DFT results

- wurtzite indium phosphide (space group P6_3mc), uniaxial strain ∥ [11-20]: -1.6%: DFT-LDA calculated bandgap energy 0.38 eV [experiment: InP (P63mc): band gap 1.42 eV (nanostructure, 300 K, photoluminescence)]
- orthorhombic CaCu2Si2 (space group Fmmm): DFT-LDA calculated bandgap energy 0.00 eV
- orthorhombic MgRuGa (space group Cmcm): optB88-vdW calculated bandgap energy 0.00 eV
- zinc-blende beryllium oxide: PBE0-1/3 calculated bandgap energy 10.25 eV [experiment: BeO (P63mc): band gap 10.59 eV (ground-state structure, not zinc-blende; at Γ)]
- triclinic Ta5NbAs2P4 (space group P1): HSE calculated bandgap energy 0.00 eV
- InSn2 (space group Pnnm): HSE calculated bandgap energy 0.00 eV
- monoclinic Hf3N4 (hafnium(IV) nitride) (space group C2/m), -2.25% biaxial strain in (001), no Poisson relaxation: HSE calculated bandgap energy 1.72 eV [experiment: unstrained Hf3N4 (cubic (c-Hf3N4), I-43d): band gap 1.8 eV]
- orthorhombic SnTe (tin telluride) (space group Pnma): rVV10 calculated bandgap energy 0.23 eV [experiment: SnTe (rock salt): band gap 0.18 eV (300 K, direct)]